Computed values

| Crystal | Space group | Case | Theory | Remark | Result | expt. |
|---|---|---|---|---|---|---|
| La₂MnAlO₆ | No. 123 | - | PBE | doubtful | electronic DOS in a window of about ±0.2 eV centered on the Fermi energy 0.153 states/eV per atom; spin polarisation near the Fermi level -21.16 % | - |
| Ta₂TiC₃ | No. 164 | - | WC | - | electronic DOS in a window of about ±0.2 eV centered on the Fermi energy 0.314 states/eV per atom | - |
| KCu₄As₂ | No. 166 | +1.5% equibiaxial strain in (0001) | PBE | - | electronic DOS in a window of about ±0.2 eV centered on the Fermi energy 0.306 states/eV per atom; E(ε) − E(0) 4.232 meV atom⁻¹; ⟨σ∥⟩ (tension positive) 2.491 GPa | - |
| TiVS₄ | - | nanosheet | PBE | - | electronic DOS in a window of about ±0.2 eV centered on the Fermi energy 0.511 states/eV per atom; spin polarisation near the Fermi level 51.98 %; max. atomic spin moment ms 0.851 μB | - |
| PtAu | No. 123 | (110) plane strained biaxially by +1%, remaining dimensions unchanged | revPBE | - | electronic DOS in a window of about ±0.2 eV centered on the Fermi energy 0.829 states/eV per atom; Fermi velocity averaged over the Fermi surface 4.718 10⁵ m/s; E(ε) − E(0) 3.775 meV atom⁻¹; ⟨σ∥⟩ (tension positive) 3.337 GPa | - |
| alpha-Ta₂C | No. 164 | (0001) plane strained biaxially by +2%, remaining dimensions unchanged | LAK | - | electronic DOS in a window of about ±0.2 eV centered on the Fermi energy 0.224 states/eV per atom; Fermi velocity averaged over the Fermi surface 5.286 10⁵ m/s | - |
| SbBN₂ | No. 187 | fixed AlBN₂ cell | LDA | - | electronic DOS in a window of about ±0.2 eV centered on the Fermi energy 0.381 states/eV per atom | - |
| SnReS2Se2 | - | sheet | r2SCAN | - | electronic DOS in a window of about ±0.2 eV centered on the Fermi energy 0.208 states/eV per atom | - |
| GaAl₂ | No. 139 | at a pressure of 7.5 GPa | MS2 | - | electronic DOS in a window of about ±0.2 eV centered on the Fermi energy 0.360 states/eV per atom | - |
| NbWS₂Te₂ | - | nanosheet, both in-plane lattice constants changed by +0.5% | MS2 | - | electronic DOS in a window of about ±0.2 eV centered on the Fermi energy 0.616 states/eV per atom | - |
| FePt2Ni3 | P4/mmm | +2% biaxial strain in the (001) plane, other dimensions held | PBEsol | - | electronic DOS in a window of about ±0.2 eV centered on the Fermi energy 1.337 states/eV per atom; spin polarisation near the Fermi level -58.94 %; max. atomic spin moment ms 2.813 μB; E(ε) − E(0) 14.95 meV atom⁻¹; ⟨σ∥⟩ (tension positive) 9.411 GPa | - |
| Re3B | Cmcm | -1.6% uniaxial strain along [100] | PBE | - | electronic DOS in a window of about ±0.2 eV centered on the Fermi energy 0.551 states/eV per atom; uniaxial stress σ (positive in tension) -7.238 GPa | - |
| Pd₂Au₃In₂Sn₃ | No. 10 | - | PBE | - | electronic DOS in a window of about ±0.2 eV centered on the Fermi energy 0.404 states/eV per atom | - |
| Gd3SnC | Pm-3m | - | PBE | doubtful | electronic DOS in a window of about ±0.2 eV centered on the Fermi energy 0.541 states/eV per atom; spin polarisation near the Fermi level -11.54 % | - |
| D022 TiAl₃ | - | -1.5% equibiaxial strain in (001) | PBEsol | - | electronic DOS in a window of about ±0.2 eV centered on the Fermi energy 0.397 states/eV per atom; Fermi velocity averaged over the Fermi surface 4.918 10⁵ m/s; E(ε) − E(0) 6.719 meV atom⁻¹; ⟨σ∥⟩ (tension positive) -4.378 GPa | - |
| Si₂GeC | No. 115 | [110] axis strained uniaxially by -0.8% | GFN1-xTB (tight binding) | - | electronic DOS in a window of about ±0.2 eV centered on the Fermi energy 0.110 states/eV per atom; E(ε) − E(0) 0.436 meV atom⁻¹; uniaxial stress σ (positive in tension) -0.984 GPa | - |
| CrMoB₂ | No. 119 | - | r2SCAN | - | electronic DOS in a window of about ±0.2 eV centered on the Fermi energy 0.506 states/eV per atom | - |
| TaW₂N₃ | No. 38 | - | LAK | - | electronic DOS in a window of about ±0.2 eV centered on the Fermi energy 0.440 states/eV per atom | - |
| SnGeSe4 | P2/m | -1.5% biaxial strain in the (100) plane | vdW-DF-cx | doubtful | electronic DOS in a window of about ±0.2 eV centered on the Fermi energy 0.163 states/eV per atom | - |
| antifluorite Mg₂Pb | - | [001] axis strained uniaxially by +3% | PBE | - | electronic DOS in a window of about ±0.2 eV centered on the Fermi energy 0.118 states/eV per atom; E(ε) − E(0) 3.487 meV atom⁻¹; uniaxial stress σ (positive in tension) 1.323 GPa | - |
| NiPt | No. 156 | - | PBE | - | electronic DOS in a window of about ±0.2 eV centered on the Fermi energy 1.536 states/eV per atom; spin polarisation near the Fermi level -63.32 %; max. atomic spin moment ms 0.821 μB | Ni0.5Pt0.5 (alloy, Fm-3m): ordered moment 0.28 μB (for Ni, magnetic diffuse neutron scattering) |
| GdN | Fm-3m | -3% biaxial strain in the (001) plane | PBEsol | - | electronic DOS in a window of about ±0.2 eV centered on the Fermi energy 0.080 states/eV per atom; spin polarisation near the Fermi level 53.20 %; max. atomic spin moment ms 6.806 μB; E(ε) − E(0) 34.30 meV atom⁻¹; ⟨σ∥⟩ (tension positive) -13.00 GPa | GdN (Fm-3m): ordered moment 7 μB (film, 79.4 nm, for Gd, SQUID saturation magnetisation) |
| RuCoNiSi₆ | No. 156 | sheared by +4.5% between the [0001] and [11̄00] axes | PBEsol | - | electronic DOS in a window of about ±0.2 eV centered on the Fermi energy 0.361 states/eV per atom; E(ε) − E(0) 5.139 meV atom⁻¹; tangential stress 2.910 GPa | - |
| TiMoSeTe₃ | - | nanosheet | LDA | - | electronic DOS in a window of about ±0.2 eV centered on the Fermi energy 0.627 states/eV per atom | - |
| TiNbMo₂ | No. 44 | - | r2SCAN | - | electronic DOS in a window of about ±0.2 eV centered on the Fermi energy 0.843 states/eV per atom | - |
| Ti₂VCu₃ | No. 156 | at a pressure of 15 GPa | PBE | - | electronic DOS in a window of about ±0.2 eV centered on the Fermi energy 0.827 states/eV per atom | - |
| NbMoO5 | Amm2 | -1.5% biaxial strain in the (001) plane | PBE | - | electronic DOS in a window of about ±0.2 eV centered on the Fermi energy 0.305 states/eV per atom; spin polarisation near the Fermi level -5.15 % | - |
| HfNbC₂ | No. 123 | (001) plane strained biaxially by +4.5%, remaining dimensions unchanged | LDA | - | electronic DOS in a window of about ±0.2 eV centered on the Fermi energy 0.317 states/eV per atom; Fermi velocity averaged over the Fermi surface 6.802 10⁵ m/s | - |
| MnFePtNi | No. 99 | - | revTPSS | - | electronic DOS in a window of about ±0.2 eV centered on the Fermi energy 0.637 states/eV per atom; Fermi velocity averaged over the Fermi surface 4.123 10⁵ m/s; spin polarisation near the Fermi level -43.95 %; max. atomic spin moment ms 3.541 μB | - |
| NiPS₄ | - | nanosheet | LDA | - | electronic DOS in a window of about ±0.2 eV centered on the Fermi energy 0.534 states/eV per atom | - |
| CoPtCuNi | No. 99 | - | SCAN | - | electronic DOS in a window of about ±0.2 eV centered on the Fermi energy 0.880 states/eV per atom; Fermi velocity averaged over the Fermi surface 3.408 10⁵ m/s; spin polarisation near the Fermi level -58.36 %; max. atomic spin moment ms 2.047 μB | - |
| WC-type NbN | No. 187 | at a pressure of 6 GPa | PBE | - | electronic DOS in a window of about ±0.2 eV centered on the Fermi energy 0.114 states/eV per atom | - |